| crystal | symmetry | case | theory | result | expt. |
|---|---|---|---|---|---|
| tantalum nickel sulfide (Ta$_{2}$NiS$_{5}$) | Cmcm | +1% biaxial strain in the (010) plane | PBE+D3(BJ) | a 3.398 angstrom; lattice constant b 11.91 angstrom; cell parameter along the c axis 15.16 angstrom; density 6.287 g/cm^3; mean nearest-neighbour distance 2.342 angstrom; shortest S–neighbor distance in the first coordination shell 2.213 angstrom | Ta2NiS5 (orthorhombic, Cmcm): a = 3.415, b = 12.146, c = 15.097 Å (earlier experimental structure determination, on the paper's own axes) |
| Pb$_{2}$ZrGeN$_{4}$ | Cm | at 20 GPa | DFT (PBEsol) | a 9.186 angstrom; lattice constant b 5.558 angstrom; cell parameter along the c axis 5.268 angstrom; density 9.585 g/cm^3; mean nearest-neighbour distance 1.935 angstrom; shortest Ge–neighbor distance in the first coordination shell 1.790 angstrom | - |
| scandium aluminum carbide (ScAl$_{3}$C$_{3}$) | P6$_{3}$/mmc | - | HSEsol | computed minimum direct band gap 2.265 eV | - |
| zinc-blende MnN | F-43m | +2% biaxial strain in the (110) plane | DFT (PBEsol) | DOS within ~0.2 eV of E$_{F}$ 0.690 states/eV per atom; Fermi velocity averaged over the Fermi surface 1.629 10⁵ m/s; E$_{strain}$ 3.529 meV/atom; mean in-plane stress (negative in compression) 2.559 GPa | - |